zinc-blende HgSe [F-43m], (110) surface, 8.7 Å film
functional: HSE06
electron affinity: 4.50 eV

AlBAs2 [R3m], (11-20) surface, 5.5 Å film
functional: HSE06
electron affinity: 3.63 eV

rock-salt LaSb [Fm-3m]
functional: PBEsol
formation energy: -1.25 eV per atom
experiment: formation enthalpy = -261.1 kJ/mol, or -1.353 eV/atom (300 K, direct-reaction isoperibol calorimetry)

Pd5Ni intermetallic [P-3m1], (10-10) surface, 7.2 Å thin film
functional: PBE
magnetic moment: 0.40 μB per atom